DFT results

δ-AuSn [P63/mmc]
functional: RPA@r2SCAN
energy of formation: -0.12 eV/atom
lab value: formation enthalpy = -30.5 kJ/mol (at 273 K, by metal solution calorimetry)

BaIn2Sb [P4mm]
functional: DFT-PBEsol
volume: 32.2 Å³/atom

rhombohedral ordered ScTe$_{0.5}$S$_{0.5}$ [R3m, No. 160], +2% biaxial strain in the (11-20) plane, other dimensions held
functional: DFT-r2SCAN
mean Fermi velocity: 2.652 10⁵ m/s
energy relative to the unstrained cell: 10.77 meV/atom
mean in-plane stress, positive in tension: 3.892 GPa

tetragonal Al$_3$Co$_2$ [I4/mmm, No. 139]
functional: rMGGAC
density of states within about 0.2 eV of the Fermi level: 0.269 states/eV per atom
spin polarisation near the Fermi level: 51.37 %
largest spin moment on one atom: 0.821 μB

orthorhombic GaAl$_2$Ag$_3$Au$_3$Y$_3$ [Imm2, No. 44]
functional: DFT-r2SCAN
mean distance from Ga to its 8 nearest neighbours: 3.058 Å

Cs$_{2}$K$_{2}$ZnBi$_{2}$ [R-3m, no. 166]
functional: DFT-HSE06
calculated band gap: 0.94 eV

LaPtP [P63/mmc]
functional: DFT-r2SCAN
density: 9.518 g/cm³
mean distance to the nearest neighbour: 2.690 Å
lattice constant a: 4.225 Å
lattice constant c: 8.238 Å
mean distance from the P site to its 3 nearest neighbours: 2.439 Å

rhombohedral V$_2$Ta$_5$ [R-3m, No. 166]
functional: PET-OMAD-S (machine-learned potential)
shear modulus (Hill average): 26.76 GPa
Young's modulus (Hill average): 76.34 GPa
elastic constant C11: 207.0 GPa
elastic constant C12: 156.4 GPa
elastic constant C13: 154.2 GPa
elastic constant C33: 209.2 GPa

inverse perovskite PbBa$_3$O
functional: MACE-MPA-0 (machine-learned potential)
volume: 33.9 Å³/atom
lab value: volume = 32.54 Å³/atom (diffraction)

rhombohedral ordered SnS$_{0.2}$Se$_{0.6}$Te$_{0.2}$ [R3m, No. 160], +1.5% uniaxial strain along [0001], other dimensions held
functional: DFT-PBEsol
energy relative to the unstrained cell: 1.344 meV/atom
uniaxial stress, positive in tension: 1.107 GPa

rhombohedral CaMgS$_2$ [R-3m, No. 166]
functional: PBEsol+D3(BJ)
volume: 19.0 Å³/atom

tetragonal CuHfSi$_2$ [P4/nmm, No. 129], -1.2% biaxial strain in the (001) plane
functional: DFT-r2SCAN
remark: without LO-TO splitting
top optical phonon: 367 cm-1